First-principles data

r²SCAN+rVV10 run on SrHI (space group P4/nmm) finished: volume per atom = 25.9 A^3/atom; vs observed: volume = 26.91 Å³/atom (diffraction)
r²SCAN run on SrZnGe2 (space group Cmcm) finished: volume per atom = 22.1 A^3/atom
r²SCAN run on Ba3MoO6 (space group P21/c) finished: volume per atom = 16.9 A^3/atom
r²SCAN+U run on A-site-ordered perovskite YMn3Al4O12 finished: volume per atom = 9.2 A^3/atom
r²SCANh run on ZnHfN2 (space group P3m1) finished: volume per atom = 12.0 A^3/atom
r²SCAN run on La2InN (space group Cmcm) finished: volume per atom = 24.4 A^3/atom
r²SCAN run on TiW3 (space group Immm) finished: volume per atom = 15.8 A^3/atom
r²SCAN run on GaAlO2 (space group R-3m) finished: volume per atom = 10.3 A^3/atom
r²SCAN run on BaCaTe4 (space group I422) finished: volume per atom = 35.9 A^3/atom
r²SCAN+U run on MnSbO3 (space group Pnma) finished: volume per atom = 15.1 A^3/atom
r²SCAN run on YMn2GeSi (space group I4mm) finished: volume per atom = 17.4 A^3/atom
r²SCAN+rVV10 run on CaPdBi2 (space group P4/nmm) finished: volume per atom = 25.7 A^3/atom
r²SCAN run on U3Co2Si7 (space group Cmmm), non-spin-polarized finished: volume per atom = 15.8 A^3/atom
HSE run on Cs2CoF5 (space group Cmmm) finished: volume per atom = 22.1 A^3/atom
r²SCAN+rVV10 run on AgSb2F12 (space group P-1) finished: volume per atom = 13.7 A^3/atom; vs observed: volume = 14.65 Å³/atom (diffraction)
r²SCAN run on LiCa2Ge2 (space group C2/m) finished: volume per atom = 22.9 A^3/atom